Compound & Space group & System & experiment & Theory & Cell volume per atom [Å³/atom] \\
\hline
magnesium cadmium telluride MgCd$_{2}$Te$_{3}$ & P3m1 & - & - & DFT-LDA & 32.4 \\
niobium molybdenum boride Nb$_{2}$MoB$_{6}$ & R-3m & - & - & vdW-DF-C09 & 9.0 \\
rock salt NbC & - & (001) plane strained biaxially by +1.6% & unstrained NbC (Fm-3m): volume 11.16 Å³/atom (diffraction) & MEAM (force field) & 12.1 \\
ilmenite CdTiO$_{3}$ & - & - & volume 11.85 Å³/atom (diffraction) & DFT-LDA & 11.4 \\
alpha-Zr & P6$_{3}$/mmc & - & volume 23.28 Å³/atom (diffraction) & DFT (PBE) & 23.7 \\
B$_{2}$NP & P-4m2 & +1.5% strain applied along the [001] axis & - & GFN1-xTB (tight binding) & 8.9 \\
IrCuAl & F-43m & - & - & PET-OMAD-S (machine-learned potential) & 14.9 \\
A15 V$_{3}$Sn & Pm-3n & - & volume 15.23 Å³/atom (diffraction) & DFT (PBEsol) & 14.7 \\
CdAs2O6 & P-31m & at 1.5 GPa & CdAs2O6 (P-31m) at ambient pressure: volume 10.91 Å³/atom (293 K, diffraction) & PET-OMat-S (machine-learned potential) & 11.5 \\
geikielite (MgTiO3) & R-3 & at 7.5 GPa & MgTiO3 (R-3) at ambient pressure: volume 10.26 Å³/atom (diffraction) & DFT (PBE) & 10.1 \\
TiZr2NbN4 & P-6m2 & - & - & PET-MAD-S 1.6 (machine-learned potential) & 11.1 \\
antifluorite Li$_{2}$Te & Fm-3m & - & volume 22.93 Å³/atom (diffraction) & DFT (PBEsol) & 22.3 \\